Simulation summary

| Formula | Space group | Case | Functional | Remark | Result | measured |
|---|---|---|---|---|---|---|
| Cd2STe | P3m1 | P3m1 order with 25% unlike pairs | HSE03 | - | calculated energy band gap 0.70 eV | - |
| Ag4Mn2O5 | #70 | - | PBE+U | - | V/N 13.6 A^3/atom | - |
| SiC (silicon carbide) | #187 | - | non-SCC DFTB (tight binding) | - | V/N 11.6 A^3/atom | SiC (24-layer polytype, R3m): volume = 10.37 Å³/atom (diffraction) |
| BaSr2O3 | #164 | P3m1 ordering, 17% unlike pairs | SevenNet-l3i5 (machine-learned potential) | - | ΔE relative to the P-3m1 ordered structure (33% unlike pairs) -1.169 meV/atom | - |
| KBaFe4As4 | #12 | - | SCAN | - | net magnetic moment μ 0.81 Bohr magnetons per atom | - |
| WMo3S8 | #44 | +3% biaxial strain parallel to (010) | r2SCAN+rVV10 | - | average electron effective mass 0.59 mₑ | - |
| t-hafnium oxide | - | - | PBE0@PBE | - | calculated energy band gap 7.23 eV | HfO2 (phase not stated): band gap = 5.65 eV (indirect) |
| YZrS2 | R-3m | at 9 GPa | DFT (LDA) | - | calculated energy band gap 0.00 eV | - |
| rocksalt barium oxide | - | - | DFT-PBEsol | - | V/N 21.2 A^3/atom | - |
| wurtzite magnesium oxide | #186 | +1.12% shear, axes [1-100] and [11-20] | HSE06@PBE | - | calculated min. direct gap 5.070 eV | unstrained MgO (Fm-3m): band gap = 7.67 eV (ground-state structure, not zinc-blende; at Γ) |
| LaYAl2O6 | #123 | +1.6% uniaxial deformation along [001] | DFT-PBEsol | without LO-TO splitting | highest optical phonon frequency at Γ 793 1/cm | - |
| RhNiAl2 | #123 | at 3 GPa | DFT-PBEsol | - | V/N 12.4 A^3/atom | - |
| In5PSb4 | #160 | - | PET-OMAD-S (machine-learned potential) | without LO-TO splitting | highest optical phonon frequency at Γ 295 1/cm | - |
| wurtzite indium nitride | #186 | +2% biaxial strain parallel to (0001) | DFT-PBEsol | - | a-axis lattice constant 3.602 angstrom; lattice parameter c 5.613 angstrom; crystal density 6.782 g cm⁻³; average nearest-neighbor distance 2.171 angstrom; smallest first-neighbour distance of indium 2.171 angstrom; distance from In to its farthest first-shell neighbor 2.175 angstrom | InN (hexagonal, P63mc): a = 3.548 Å (unstrained); unstrained InN (hexagonal, P63mc): density = 6.88 g/cm³ (298 K) |
| NbMo | #221 | - | optB88-vdW | - | DOS within ~0.2 eV of E_F 0.608 states/eV per atom; avg. Fermi velocity v_F 8.379 10⁵ m/s | - |
| TiTaGe2 | Pmm2 | +2.4% biaxial strain in the (001) plane | DFT-PBE | - | DOS within ~0.2 eV of E_F 0.471 states/eV per atom; avg. Fermi velocity v_F 5.967 10⁵ m/s | - |
| Eu2SrTi3O9 | P63/mmc | - | PBE+U | - | E_f -3.50 eV atom⁻¹ | - |
| ZnPbPAs | P3m1 | - | DFT-PBEsol | - | E_f 0.06 eV atom⁻¹ | - |
| Ca3V2O8 (calcium orthovanadate) | #12 | - | DFT-r2SCAN | - | largest single-site spin moment (m_max) 0.000 Bohr magnetons | - |
| YTaO4 (yttrium tantalate) | #115 | at 6 GPa | HSE06@PBE | - | calculated min. direct gap 4.816 eV | YTaO4 (C2/c) at ambient pressure: band gap = 5.0 eV (transmittance) |
| Ga5SbAs6 | P3m1 | - | GFN1-xTB (tight binding) | - | V/N 24.9 A^3/atom | - |
| dhcp Al | P63/mmc | - | DFT (LDA) | - | V/N 16.0 A^3/atom | Al (Fm-3m): volume = 16.60 Å³/atom (diffraction) |
| Ba2InNbO6 | P4/mmm | - | DFT-PBEsol | without LO-TO splitting | highest optical phonon frequency at Γ 736 1/cm | - |
| SnGe2Si2 | #160 | -1.2% biaxial strain parallel to (0001) | WC | - | DOS within ~0.2 eV of E_F 0.178 states/eV per atom | - |